compound & space group & case & functional & remark & result & expt. \\
\hline
(001) CrFe$_{2}$Pd$_{8}$ surface & C2/m & 11.6 Å slab & DFT (r2SCAN) & not the ground state & work function 4.42 eV & - \\
(101) PdAuIn$_{4}$ surface & P4/mmm & 11.1 Å slab & PET-OMat-S (machine-learned potential) & - & surface energy 0.53 J/m2 & - \\
ScHfAu$_{4}$ & C2/m & - & DFT (r2SCAN) & - & lattice constant a 9.407 Å; lattice constant b 3.551 Å; lattice constant c 7.103 Å; density 15.29 g/cm³; mean distance to the nearest neighbour 2.882 Å; β of the conventional cell 112.2 ° & - \\
GeSi$_{5}$ & P2$_{1}$/m & - & DFT (r2SCAN) & - & volume 20.5 Å³/atom & - \\
W3VS7Te & P1 & - & HSEsol & doubtful & density of states within about 0.4 eV of the Fermi level 0.220 states/eV per atom & - \\
MnFe$_{5}$PtPd & Amm2 & - & r2SCAN+rVV10 & - & density of states within about 0.4 eV of the Fermi level 0.620 states/eV per atom; spin polarisation near the Fermi level -54.48 %; largest spin moment on one atom 3.821 μB & - \\
Zr$_{3}$Te$_{2}$Se & R32 & - & PET-OMAD-S (machine-learned potential) & - & formation energy -1.11 eV/atom & - \\
Mg$_{4}$Y$_{5}$Zn & P4/mmm & - & DFT (r2SCAN) & - & lattice constant a 3.730 Å; lattice constant c 19.17 Å; density 3.780 g/cm³; mean distance to the nearest neighbour 3.239 Å; shortest distance between two atoms 3.130 Å & - \\
In$_{3}$AlAsSb$_{3}$ & P3m1 & neutral antisite arsenic on the antimony sublattice (As$_{Sb}$) (site 1 of 3), supercell size: 32 atoms & DFT (PBEsol) & - & density of states within about 0.4 eV of the Fermi level 0.068 states/eV per atom & - \\
SbSe$_{2}$ & C2/m & - & HSE06+D3 & - & computed band gap 1.25 eV & - \\
Ru$_{9}$Ir$_{7}$ & P3m1 & - & DFT (PBEsol) & - & density of states within about 0.4 eV of the Fermi level 0.907 states/eV per atom; shear modulus (Hill average) 175.9 GPa; Young's modulus (Hill average) 454.9 GPa; elastic constant C11 640.2 GPa; elastic constant C12 225.2 GPa; elastic constant C13 218.6 GPa & - \\
BaYb2NiO5 & - & (100) film, about 7 Å thick, with Pt for the outermost Ni & MGGAC & doubtful; 4f levels left out & electron affinity 2.05 eV & - \\
Al$_{4}$In$_{3}$GaN$_{8}$ & Cm & - & DFT (PBEsol) & doubtful: it relaxed to a cell whose proportions differ from the given one's by over 8% & energy of mixing from AlGaN2 and AlInN2 in the P3m1 structure 8.748 meV/atom & - \\
HfSn$_{2}$SiO$_{8}$ & Immm & - & HSE03 & - & computed smallest direct gap 3.764 eV; hole mass (harmonic mean over directions) 1.613 m_e & - \\
(010) RhNi$_{3}$Si$_{2}$ surface & Pmc2$_{1}$ & 20.7 Å slab & DFT (PBEsol) & - & surface energy 2.44 J/m2 & - \\
HfTiSe4 & P-3m1 & Nb substituting for Hf, 1 in 6 & rVV10 & - & density of states within about 0.4 eV of the Fermi level 0.382 states/eV per atom & - \\
BaMg$_{2}$PtSi & I4mm & neutral silicon self-interstitial (Si$_{i}$), 25-atom cell, chemical potentials of the pure elements & DFT (r2SCAN) & - & formation energy 0.89 eV & - \\
Mg2Si & Fm-3m & (311) surface, 22.9 Å film & DFT (r2SCAN) & - & computed smallest direct gap 0.222 eV & bulk Mg2Si (Fm-3m): smallest direct gap 2.17 eV \\
WNiGe & Pnma & - & WC & - & computed band gap 0.00 eV & - \\
(10$\bar{1}$0) SrLa$_{2}$ surface & P$\bar{3}$m1 & 16.4 Å slab & hybrid DFT (HSE06) & - & density of states within about 0.2 eV of the Fermi level 1.113 states/eV per atom & - \\
LaSe2 & C2/m & - & r2SCAN+D3(BJ)-ATM & - & computed widest gap near the Fermi level 1.561 eV; computed gap between filled and empty levels 1.561 eV & LaSe2 (P21/c): band gap 1.06 eV (film, optical transmission) \\
MgCu2SiSe4 & Pmn21 & C substituting for Si, 1 in 4 & DFT (r2SCAN) & - & substitution energy 4.10 eV & - \\
(110) AgCu$_{3}$ surface & P4/mmm & 5.7 Å slab & HSE12 & - & work function 4.38 eV & - \\
Li2In2STe3 & C2 & Sb substituting for Te (site 1 of 2), 1 in 12 & DFT (r2SCAN) & - & lattice constant a 13.47 Å; lattice constant b 6.420 Å; lattice constant c 6.233 Å; mean distance from the doped site to its 4 nearest neighbours 2.860 Å; change in volume per atom 0.112 % & - \\